Computed values

| compound | space group | case | observed | method | computed smallest direct gap [eV] |
|---|---|---|---|---|---|
| KMgYN2 | P-4m2 | at 3 GPa | - | HSE06@PBE | 2.849 |
| SeTeZn$_2$ | P3m1 | -0.5% biaxial strain in the (11-20) plane | unstrained ZnSe0.5Te0.5 (alloy, F-43m): band gap = 2.12 eV | HSE06 hybrid DFT | 1.274 |
| Pb$_2$SSe | P4/nmm | - | PbS0.5Se0.5 (alloy, Fm-3m): band gap = 0.33 eV (300 K) | HSE06 hybrid DFT | 0.902 |
| AsMg$_6$Sb$_3$ | R-3m | at 1 GPa | - | HSE06@PBE | 0.837 |
| InAlO3 | Imma | +2% biaxial strain in the (010) plane, other dimensions held | - | optB88-vdW | 1.460 |
| Bi$_2$O$_2$Se (bismuth oxyselenide) | I4/mmm | -0.8% biaxial strain in the (110) plane | - | GGA-PBEsol | 1.415 |
| rock-salt potassium iodide | - | - | band gap = 6.3 eV (rocksalt, 80 K, direct, Γ15(3/2)-Γ1 interband threshold, optical absorption) | RPBE | 4.253 |
| cubic barium titanate | - | -2.4% uniaxial strain along [110] | unstrained BaTiO3 (Pm-3m): band gap = 3.41 eV (thermal gap from high-temperature equilibrium conductivity (above 600 C), conductivity minimum vs PO2) | GGA-PBEsol | 1.733 |